Simulation summary

We ran optB88-vdW on hexagonal Laves phase YOs2 (+3.6% biaxial strain in the (0001) plane) and found that its computed band gap is 0.00 eV. When unstrained YOs2 (P63/mmc) is measured, the band gap is 0 eV (a metal, no gap).

When Nb2Mo3Se10 (space group Cm, monoclinic) (-1.2% biaxial strain in the (001) plane) is calculated with rVV10, the computed band gap is 0.00 eV.

We ran GLLB-SC on SrHfO3 (space group Cmcm) (-1% uniaxial strain along [100]) and found that its computed band gap is 7.60 eV. Measurements on unstrained SrHfO3 (cubic perovskite, Pm-3m) find a band gap of 6.1 eV.

When Ba2PtCoSb2 (space group P-6m2, hexagonal) is calculated with DFT-PBEsol, the computed band gap is 0.00 eV.

We ran rMS-RPBEl on Hf3NbO8 (space group Cmmm) (remark: doubtful: a missing or small moment may come from starting with too little spin, or none) and found that its computed band gap is 0.00 eV.

We ran evGW0@r2SCAN on Ca2PbO4 (space group I4/mmm, tetragonal) (on the lattice of Ca2ZrO4) and found that its computed band gap is 3.16 eV. Experiment gives Ca2PbO4 (Pbam) an optical gap of 2.94 eV (from a Tauc plot, at an unstated temperature, by diffuse reflectance, on a powder).

We ran r2SCAN+D4 on C12H10CuN12 (space group P-1, triclinic) (-1.5% biaxial strain in the (001) plane) and found that its computed band gap is 1.87 eV.

When CuC2N3 (space group Pnma, orthorhombic) (+2% biaxial strain in the (001) plane) is calculated with DFT-PBEsol, the computed band gap is 2.58 eV.

When ruthenocene (C10H10Ru) (+4.5% shear strain between [100] and [001]) is calculated with r2SCAN50, the computed band gap is 8.43 eV.

We ran DFT-HSE06 on Zr2Ta3NbN2 (space group P4mm, tetragonal) (+1.6% biaxial strain in the (001) plane, other dimensions held) and found that its computed band gap is 0.00 eV.

We ran DFT-HSE06 on VNi (space group P4/mmm, tetragonal) (+1% uniaxial strain along [001]) and found that its computed band gap is 0.00 eV.

When Sc4ZrCd5 (space group P4/mmm, tetragonal) is calculated with TM (remark: doubtful: the cell isn't fully relaxed), the computed band gap is 0.00 eV.

When BiIn5S2Te7 (space group Cm, monoclinic) is calculated with HISS, the computed band gap is 0.69 eV.

We ran DFT-r2SCAN on ordered Sn0.5Si6.5Pb (space group P-42m, tetragonal) (-1.2% biaxial strain in the (001) plane) and found that its computed band gap is 0.00 eV.

When Pb2Hg2S3Te (space group Amm2, orthorhombic) is calculated with SG4, the computed band gap is 0.31 eV.

We ran DFT-HSE06 on SrCaS2O8 (space group R-3) and found that its computed band gap is 8.07 eV.

When Zr3TiSe2Te6 (space group P2/m) is calculated with DFT (LDA), the computed band gap is 0.00 eV.

When Zn2MnPN4 (space group Amm2, orthorhombic) is calculated with HISS, the computed band gap is 1.59 eV.

When Hg3BiI3 (space group Pm, monoclinic) (-3% uniaxial strain along [010]) is calculated with DFT-r2SCAN, the computed band gap is 0.00 eV.

When delafossite CuScO2 (space group R-3m) is calculated with B3LYP, the computed band gap is 4.05 eV. Experimentally, CuScO2 (R-3m) has an optical gap of 3.88 eV (3-layer polytype, powder, UV-vis absorption spectra).

When Co7Ge (space group Fm-3m) is calculated with BEEF-vdW, the computed band gap is 0.00 eV.

We ran WC on stannite-type Cu2CdSnS4 (+0.5% uniaxial strain along [100]) and found that its computed band gap is 0.00 eV. As measured, unstrained Cu2CdSnS4 (stannite, I-42m) has a band gap of 1.29 eV (direct).

When HfZr3Co4Pt4In4 (space group P-43m, cubic) (spins up-up-down-down) is calculated with HISS, the computed band gap is 0.00 eV.

We ran DFT (LDA) on NbAs (space group I41md, tetragonal) (+1.5% shear strain between [100] and [001]) and found that its computed band gap is 0.00 eV. Measurements on unstrained NbAs (I41md) find a band gap of 0 eV (a metal, no gap).